| compound | symmetry | case | functional | remark | result | observed |
|---|---|---|---|---|---|---|
| CsSb | P2₁2₁2₁ | - | r²SCAN+rVV10 | - | net magnetic moment μ 0.00 μB per atom | - |
| ThCr2Si2-type BaCo₂As₂ | - | - | r²SCAN+rVV10 | - | enthalpy of formation -0.65 eV/atom | - |
| LiYI4 | P2/c | (021) surface | r²SCAN | perhaps lowered by a distortion | surface energy 0.15 J/m² | - |
| A15 Ta₃Au | - | (2 2 1) face | r²SCAN+rVV10 | - | surface energy 2.86 J/m² | - |
| ScMg₂Au₃ | P3̄m1 | - | r²SCAN | - | shear elastic modulus 35 GPa; Young modulus 95 GPa | - |
| ScW(PO₄)₃ | R3̄ | - | r²SCAN | - | enthalpy of formation -2.60 eV/atom | - |
| Pd₃Se₈ | R3̄ | (101̄1) face | BEEF-vdW, on RPBE's structures | - | adsorption energy ΔE_O calculated with the BEEF-vdW functional 1.77 eV; adsorption energy ΔE_ads of CO calculated with the BEEF-vdW functional -0.24 eV; oxygen adsorption energy minus CO adsorption energy calculated with the BEEF-vdW functional 2.01 eV | - |
| SrPdGa₃ | Cmcm | (1 3 1) face | GGA-PBEsol | - | surface energy 1.04 J/m² | - |
| La2FeGaO6 | P21/c | - | r²SCAN+U | - | compression modulus 178 GPa | - |
| C₅H₃O₅N₃ | Pna2₁ | - | r²SCAN+rVV10 | - | atomic volume 9.9 Å^3/atom | volume = 10.66 Å³/atom (298 K, diffraction) |
| Nb₃₆ZnGa₁₇C₁₈ | P6̄m2 | - | r²SCAN | - | mass density 7.68 g cm⁻³; E_hull (compound itself excluded from the hull) 2 meV atom⁻¹; cohesive energy Ec 6.41 eV/atom; D(EF) 0.44 per eV per atom | - |
| Na₂W₂O₇ | Cmc2₁ | (0 1 0) face | r²SCAN+rVV10 | - | CBM depth below vacuum (semi-local functional) 4.17 eV; semilocal ionisation potential IP = E_vac − EV 6.79 eV | - |
| RhSe₂Cl₇ | P2₁/c | point defect Na_Rh | r²SCAN+rVV10, against HSE06's band edges | - | defect acceptor level above the valence band edge 2.11 eV; depth of the defect's deepest level from the nearer band edge 1.14 eV | - |
| Tl2PdBr4 | P4/mmm | - | HSE | - | calculated minimum direct band gap 2.04 eV | - |
| ZrTaN | P4/nmm | - | r²SCAN+rVV10 | - | mass density 11.03 g cm⁻³; E_hull (compound itself excluded from the hull) 36 meV atom⁻¹; cohesive energy Ec 7.70 eV/atom; D(EF) 0.47 per eV per atom | - |
| AuZnGa | F4̄3m | - | r²SCAN | - | enthalpy of formation -0.21 eV/atom | - |
| CaBiO2Cl | P21/m | (100) surface | r²SCAN | - | IP 6.69 eV | - |
| YCuGa | Pnma | - | r²SCAN | - | compression modulus 87 GPa | - |
| Ag₆MgS₄ | P4₂/nmc | - | HSE | - | calculated E_gap 1.45 eV | - |
| ZnInAsSe | R3m | - | the study of doping limits (r²SCAN+rVV10, against HSE06's band edges) | - | n-type Fermi-level limit below EC -0.04 eV | - |
| GaSiSe | R-3m | start: r²SCAN | G₀W₀@r²SCAN | - | minimum direct gap from r²SCAN-based G₀W₀ 2.00 eV; G₀W₀/r²SCAN gap difference Eg(direct) − Eg(fundamental) 0.00 eV | - |
| Cu6ZrO8 | Fm-3m | (111) surface | r²SCAN | may be polar | surface energy 0.91 J/m² | - |
| Y₃C | Immm | - | r²SCAN+rVV10 | - | atomic volume 25.8 Å^3/atom | - |
| GaTiTaO₆ | P4₂nm | (1 1 0) face | HSE06, as a correction to r²SCAN | - | E_vac − EC (HSE06) 4.94 eV; HSE06 depth of the valence band maximum below the vacuum level 8.50 eV | - |